First-principles data

AuCoAs2 in P-3m1 | PET-MAD-S 1.6 (machine-learned potential) | volume 16.7 A^3/atom
Ni3Si5Sb in P3m1 | SevenNet-0 (machine-learned potential) | isotropic shear modulus μ (Hill approximation) 21.51 GPa | VRH Young's modulus 60.57 GPa | elastic stiffness constant C11 139.9 GPa | elastic stiffness constant C12 96.40 GPa | elastic stiffness constant C13 88.27 GPa | elastic stiffness constant C33 164.9 GPa
β-MnNi | GGA-PBEsol | magnetic moment per atom 2.14 μB per atom
InAu2 in #194, under 5 GPa | PET-OMat-S (machine-learned potential) | volume 18.8 A^3/atom
cadmium titanate in #62 | SevenNet-0 (machine-learned potential) | formation enthalpy -2.27 eV per atom; vs measured: CdTiO3 (phase not stated): formation enthalpy = -1231.8 kJ/mol (298 K)
Sn2STe in #6 | GGA-PBE | volume 31.7 A^3/atom
SnSiO4 in #65, -0.8% uniaxial strain parallel to [100] | PBE+D3 | calculated Eg (direct) 1.604 eV
ZnPtNbY in #6, under biaxial strain of -0.5% in the (001) plane | GGA-PBE | electronic DOS in a window of about ±0.2 eV centered on the Fermi energy 0.912 states/eV per atom | average vF 2.408 10⁵ m/s | E(ε) − E(0) 0.484 meV/atom | average in-plane normal stress (+ tensile, − compressive) -0.676 GPa
InScO3 in #194 | GGA-PBE | lowest optical phonon frequency at Γ (imaginary shown as negative) 68.04 1/cm
NaGaSi2O6 in C2/c, +2.25% uniaxial strain along [010] | HSE06@PBE | calculated Eg (direct) 5.894 eV
W2RuIrO8 in Cmm2 | PET-OMat-S (machine-learned potential) | volume 11.5 A^3/atom
Al10CuTa in #148, +1% uniaxial strain parallel to [0001] | GGA-PBEsol | volume 15.8 A^3/atom
GaTlSeTe in #127 | GLLB-SC | electron band mass 0.49 m_0
LuYLa2O6 in #6 | MACE-MPA-0 (machine-learned potential) | volume 15.1 A^3/atom
RuCoNi2Al4 in R-3m | revPBE | electronic DOS in a window of about ±0.2 eV centered on the Fermi energy 0.451 states/eV per atom | spin polarization near the Fermi level 12.70 % | highest spin magnetic moment among all atomic sites 0.774 Bohr magnetons
B4PAs2Sb in #160 | PET-MAD-S 1.6 (machine-learned potential) | lowest optical phonon frequency at Γ (imaginary shown as negative) 93.06 1/cm
VLaSe4 in #10 | r2SCAN+D3(BJ)-ATM | electronic DOS in a window of about ±0.2 eV centered on the Fermi energy 0.569 states/eV per atom | spin polarization near the Fermi level 79.42 % | highest spin magnetic moment among all atomic sites 1.613 Bohr magnetons
Hg5STe4 in R3m | Stillinger-Weber (force field) (remark: without LO-TO splitting) | maximum zone-center phonon frequency (no LO-TO splitting) 312 1/cm
phosphorus trioxide in #227 | HSE06@PBE | calculated Eg (direct) 5.524 eV
AlAgCs2Br6 in #225 | GGA-PBE | bulk modulus 22 GPa
W4Nb in #69, -1% uniaxial strain parallel to [010] | GGA-PBEsol | electronic DOS in a window of about ±0.2 eV centered on the Fermi energy 0.413 states/eV per atom | E(ε) − E(0) 1.819 meV/atom | uniaxial stress (tension positive) -3.593 GPa
Nb2Zr in #139 | GGA-PBEsol | electronic DOS in a window of about ±0.2 eV centered on the Fermi energy 1.484 states/eV per atom
C15 V2Ta, -4.5% equibiaxial strain in (001), other strain components zero | vdW-DF2 | electronic DOS in a window of about ±0.2 eV centered on the Fermi energy 1.063 states/eV per atom
RuIr3Si8 in C2/m | GGA-PBE | formation enthalpy -0.43 eV per atom
monoclinic lithium metaborate, -1.5% uniaxial strain parallel to [001] | HSE06@PBE | calculated Eg (direct) 7.577 eV; vs measured: unstrained LiBO2 (P21/c): optical gap = 7.56 eV (vacuum-UV transmission cutoff)
MoRuK2O6 in #123 | GGA-PBE | bulk modulus 171 GPa
Mn2Cu2AsSb in #99, -1.2% uniaxial strain parallel to [001] | GGA-PBEsol (remark: not the ground state) | magnetic moment per atom 1.21 μB per atom
AsPSe3 in #12 | PBE+D3(BJ) (remark: doubtful: the gap is so narrow that the bands may be inverted) | harmonic mean of the directional hole effective masses 0.147 m_0
SiNb3C2N2 in #187 | GGA-PBE | lowest optical phonon frequency at Γ (imaginary shown as negative) -250.6 1/cm
AlInO3 in #167 | GGA-PBEsol | volume 9.9 A^3/atom
MoW2N3 in #38, +3% equibiaxial strain in (010), other strain components zero | BLYP | electronic DOS in a window of about ±0.2 eV centered on the Fermi energy 0.648 states/eV per atom | E(ε) − E(0) 45.13 meV/atom | average in-plane normal stress (+ tensile, − compressive) 20.23 GPa
Sn2GeSi3N8 in #6 | GGA-PBEsol (remark: doubtful) | harmonic mean of the directional hole effective masses 1.781 m_0